Calculated properties

| Crystal | Space group | System | measured | Method | Remark | Result |
|---|---|---|---|---|---|---|
| Co4Al3Fe | Im-3m | - | - | DFT (PBE) | - | density ρ 6.684 g/cm3; mean distance to the closest neighbouring atom 2.468 Å; unit-cell edge length a 5.699 Å; average distance from Fe to its 8 nearest neighbors 2.468 Å; average distance from Al to its 8 nearest neighbors 2.468 Å |
| Hf2CN | C2/m, monoclinic | neutral Hf vacancy (site 1 of 3), vs. pure elements, 24 atoms/cell | - | DFT (PBE) | - | E_form 5.95 eV |
| CdZn2Te3 | P3m1 | - | - | DFT (r2SCAN) | - | unit-cell edge length a 4.419 Å; c lattice constant 10.90 Å |
| NaAlGe | P4/nmm | Bi substituting for Ge, 1 in 8 | - | DFT (r2SCAN) | doubtful: it includes the strain energy of another functional's geometry | substitutional energy 0.55 eV |
| MgZn2-type ScOs2 | - | Hf atom occupying a Sc lattice site, 1-in-12 replacement | - | DFT (PBEsol) | - | density of states within about 0.4 eV of the Fermi energy 0.900 states/eV per atom |
| Ge2Si (100) surface | Pmn21, orthorhombic | hydrogen-terminated film, 3.9 Å thick | - | rev-vdW-DF2 | - | computed energy band gap 2.15 eV |
| HfTi3AuZn | Cm | - | - | optB88-vdW | doubtful: it includes the strain energy of another functional's geometry | heat of formation -0.27 eV per atom |
| PtS2 (platinum disulfide) | P-3m1, trigonal | 2D sheet, 2 layers thick | PtS2 (1T layered, P-3m1): band gap = 1.03 eV (few layers, film, 3.8 nm, 77 K, STS) | HSEsol | - | computed energy band gap 1.44 eV |
| B3PSb2 | P3m1 | S substituting for Sb (site 1 of 2), under +1% of biaxial strain in the (0001) plane ({111} on the underlying cubic axes), 1 in 8 | - | DFT (PBEsol) | - | unit-cell edge length a 3.580 Å; c lattice constant 8.449 Å; average bond length at the dopant site (4 nearest neighbors) 2.041 Å; per-atom volume change ΔV/V_0 -2.356 % |
| rutile germanium dioxide (001) surface | P42/mnm, tetragonal | 5.8 Å slab | - | PBE0@PBE | - | electron affinity 5.02 eV |
| Ge3Si3N8 | P-6, hexagonal | - | - | PET-MAD-S 1.6 (machine-learned potential) | - | heat of formation -0.74 eV per atom |
| ilmenite-type potassium metaantimonate (11-20) surface | - | 5.4 Å slab | - | DFT (PBE) | - | computed lowest direct band-gap energy E_dir 2.526 eV |
| Ge5SiAsP5 | - | S atom occupying a P lattice site (site 2 of 5) in a sheet, 6.67% S doping | - | DFT (LDA) | - | computed maximum bandgap in the neighbourhood of the Fermi energy 1.212 eV; computed energy gap between occupied and unoccupied states 0.000 eV |
| GaInSb2 | P3m1, trigonal | - | - | SevenNet-l3i5 (machine-learned potential) | - | heat of formation -0.11 eV per atom |
| InGaPAs (11-20) surface | R3m, rhombohedral | 8.3 Å slab | - | DFT (PBE) | - | γ_surf 0.43 J/m² |
| 2H-copper gallium oxide (11-20) surface | P63/mmc, hexagonal | 5.9 Å slab | - | PBE+D3(BJ) | doubtful: it includes the strain energy of another functional's geometry | γ_surf 1.21 J/m² |